Calculated properties

[r2SCAN meta-GGA] Ti4Fe5Sb4 (space group P-43m): ΔHf = -0.28 eV atom⁻¹
[r2SCAN meta-GGA] MnCu (space group P4/mmm): cell volume per atom = 12.9 Å^3/atom
[HSE06 hybrid DFT] Tl2Au4S3 (space group Pmmn): cell volume per atom = 25.7 Å^3/atom; vs measured: volume 23.30 Å³/atom (diffraction)
[r2SCAN+rVV10] KFeCl3 (space group Pnma): highest magnetic moment on any atom = 3.49 μ_B, saturation magnetisation μ_0M_s = 0.00 T, energy gain of the FM state over the most stable alternative spin configuration = -1 meV per magnetic atom; vs measured: ordered moment 4.1 μB (for Fe, 4.2 K, neutron powder diffraction)
[r2SCAN meta-GGA] Cs4CoO2Te (space group Imm2): cell volume per atom = 41.5 Å^3/atom
[r2SCAN meta-GGA] Zr2Co3Sb2 (space group P-4m2): highest magnetic moment on any atom = 1.51 μ_B, saturation magnetisation μ_0M_s = 0.30 T, abs((N_↑ − N_↓)/(N_↑ + N_↓)) at EF = 93 %, energy gain of the FM state over the most stable alternative spin configuration = 26.4 meV per magnetic atom
[r2SCAN meta-GGA] ThCr2Si2-type RbCo2Se2: cell volume per atom = 21.9 Å^3/atom
[DFT (PBE)] PbVOF5 (space group Ima2): volumetric mass density = 2.82 g cm⁻³, energy above the convex hull of competing phases = 35 meV atom⁻¹, crystal binding energy relative to isolated atoms = 4.72 eV atom⁻¹
[r2SCAN meta-GGA] AgReN2 (space group P63/mmc): net magnetic moment μ = 0.00 μB/atom
[r2SCAN meta-GGA] LiFe4Al8 (space group I4/mmm): highest magnetic moment on any atom = 2.01 μ_B, saturation magnetisation μ_0M_s = 0.47 T, abs((N_↑ − N_↓)/(N_↑ + N_↓)) at EF = 19 %, energy gain of the FM state over the most stable alternative spin configuration = 24.9 meV per magnetic atom
[r2SCAN meta-GGA] Li2Ni3CuGe2 (space group P-4m2): net magnetic moment μ = 0.00 μB/atom
[r2SCAN meta-GGA] AcCrReO6 (space group F-43m): ΔHf = -2.49 eV atom⁻¹
[r2SCAN+rVV10] Na2LuBiS4 (space group R-3m): ΔHf = -1.51 eV atom⁻¹
[r2SCAN+rVV10] CaBiBr2 (space group P-3m1): volumetric mass density = 4.93 g cm⁻³, energy above the convex hull of competing phases = 27 meV atom⁻¹, crystal binding energy relative to isolated atoms = 3.62 eV atom⁻¹
[r2SCAN meta-GGA] CaCd(CO3)2 (space group R-3): volumetric mass density = 3.81 g cm⁻³, energy above the convex hull of competing phases = 0 meV atom⁻¹, crystal binding energy relative to isolated atoms = 5.51 eV atom⁻¹
[DFT (PBEsol)] NdZn2 (space group Imma) (remark: 4f moments left out): net magnetic moment μ = 0.00 μB/atom; vs measured: saturation moment per atom 0.607 μB (KHg2 type)